Calculated properties

Within r2SCAN, rhombohedral CuAlO2 (space group R-3m) is found to have a ρ of 5.513 g cm⁻³, an average nearest-neighbor distance of 2.014 Å, a cell length a of 2.803 Å, a lattice constant c of 16.27 Å and an average nearest-neighbor distance around Cu (CN = 6) of 2.360 Å. Measurements on it find a density of 5.104 g/cm³ (rhombohedral, X-ray) and a = 2.861, c = 16.974 Å (powder X-ray diffraction).
TiPt2S2Se4 (space group Cm) was studied in r2SCAN+D3(BJ), where its ρ equals 7.247 g cm⁻³, its average nearest-neighbor distance equals 2.433 Å, its cell length a equals 18.20 Å, its b lattice parameter equals 3.601 Å, its lattice constant c equals 5.719 Å and its interaxial angle β in the conventional cell equals 90.16 degrees.
Within r2SCAN, hexagonal Nb4ZnC2S (space group P-6m2) is found to have a ρ of 7.242 g cm⁻³, an average nearest-neighbor distance of 2.318 Å, a cell length a of 3.232 Å, a lattice constant c of 12.50 Å and a ⟨dNN⟩ (Nb site, 3-fold coordination) of 2.195 Å.
tetragonal AuPdSn (space group P4/nmm) was studied in r2SCAN, where its ρ equals 12.35 g cm⁻³, its average nearest-neighbor distance equals 2.744 Å, its cell length a equals 4.139 Å, its lattice constant c equals 6.627 Å and its ⟨dNN⟩ (Pd site, 8-fold coordination) equals 2.848 Å.
Ga3AlNAs3 (space group Pmm2) was studied in r2SCAN, where its ρ equals 5.075 g cm⁻³, its average nearest-neighbor distance equals 2.299 Å, its cell length a equals 3.814 Å, its b lattice parameter equals 3.818 Å, its lattice constant c equals 10.67 Å and its ⟨dNN⟩ (As site, 4-fold coordination) equals 2.408 Å.
Within r2SCAN, triclinic Ti4CoIrAl4 (space group P-1) is found to have a ρ of 6.066 g cm⁻³, an average nearest-neighbor distance of 2.569 Å, a cell length a of 5.008 Å, a b lattice parameter of 5.491 Å, a lattice constant c of 5.984 Å and an average nearest-neighbor distance around Co (CN = 8) of 2.584 Å.
Within r2SCAN, zincblende MgSe (+3% isotropic strain within the (001) plane) is found to have a ρ of 3.215 g cm⁻³, an average nearest-neighbor distance of 2.591 Å, a minimum distance from Se to its nearest neighbors of 2.591 Å, a longest Se–X distance (X = first-shell neighbor) of 2.591 Å and a strain along the (001) plane normal of -4.374 %. Experiment gives unstrained MgSe (rock salt, Fm-3m) a density of 4.21 g/cm³.
tetragonal TaNi3Al2 (space group P4/mmm) was studied in r2SCAN, where its ρ equals 9.115 g cm⁻³, its average nearest-neighbor distance equals 2.490 Å, its cell length a equals 2.841 Å, its lattice constant c equals 9.278 Å and its mean radius of the first coordination shell around the nickel site equals 2.659 Å.